Crystal & Space group & Case & Theory & Volume [Å³/atom] & measured \\
\hline
Hf3TaC4 & I4/mmm & - & DFT (r2SCAN) & 12.1 & - \\
KMg4P3 & R-3m, no. 166 & - & DFT-PBEsol & 22.9 & - \\
Fe3Al & Fm-3m & +1.2% biaxial strain in the (111) plane & DFT-PBEsol & 11.6 & - \\
InAl4SbAs4 & Imm2 & - & PBE0+SOC & 25.1 & - \\
InBPAs & Pmm2, no. 25 & - & hybrid DFT (HSE06) & 19.5 & - \\
ordered Si0.5Ge0.5 & P3m1, no. 156 & - & PET-OMat-S (machine-learned potential) & 22.0 & - \\
HfCr2SiC4 & P3m1, no. 156 & - & WC & 11.4 & - \\
NaAuSe & F-43m, no. 216 & - & hybrid DFT (HSE06) & 22.4 & - \\
Nb2Ga & I4/mmm, no. 139 & - & PET-OMat-S (machine-learned potential) & 17.4 & - \\
ZrTi2S2Se4 & P3m1, no. 156 & - & optB86b-vdW & 21.8 & - \\
ordered In0.6Ga0.4P0.6As0.4 & Imm2, no. 44 & - & GAM & 25.7 & - \\
Zr3Sn & P63/mmc, no. 194 & - & hybrid DFT (HSE06) & 22.2 & Zr3Sn (Pm-3n): volume = 22.31 Å³/atom (diffraction) \\